{"compound": "AsNi2SbO6", "space_group": "R3m, #160", "system": "on the lattice of AsMn2SbO6", "method": "DFT-PBE", "net moment [μB/atom]": 0.2}
{"compound": "Ge2Ga2Se5", "space_group": "P-3m1", "system": "at 2 GPa", "method": "DFT (LDA)", "volume [Å³/atom]": 20}
{"compound": "Ge2SiC", "space_group": "P-6m2", "method": "DFT (r2SCAN)", "density of states within about 0.2 eV of the Fermi level [states/eV per atom]": 0.178, "mean Fermi velocity [10⁵ m/s]": 3.492}
{"compound": "ZrSnSe4", "space_group": "P-3m1", "system": "+1% biaxial strain in the (0001) plane", "method": "PBE+D3(BJ)", "remark": "doubtful: the gap is so narrow that the bands may be crossed or inverted", "calculated smallest direct gap [eV]": 0.937}
{"compound": "Gd2Ru4In17", "space_group": "I-42m, #121", "method": "PBE+U", "lattice constant a [Å]": 10.30, "lattice constant c [Å]": 10.59}
{"compound": "monoclinic ZrO2", "system": "-1.5% biaxial strain in the (001) plane", "method": "DFT-PBE", "calculated smallest direct gap [eV]": 3.800, "expt.": "unstrained ZrO2 (monoclinic, P21/c): smallest direct gap 5.3 eV (electron energy loss spectroscopy)"}
{"compound": "MoSTe", "space_group": "F-43m, #216", "method": "DFT (LDA)", "density of states within about 0.4 eV of the Fermi level [states/eV per atom]": 0.658}
{"compound": "Hg2Ca2AsSb", "space_group": "P4mm, #99", "method": "PET-OMat-S (machine-learned potential)", "shear modulus (Hill average) [GPa]": 12.19, "Young's modulus (Hill average) [GPa]": 32.00, "elastic constant C11 [GPa]": 50.35, "elastic constant C12 [GPa]": 9.87, "elastic constant C13 [GPa]": 14.79, "elastic constant C33 [GPa]": 87.08}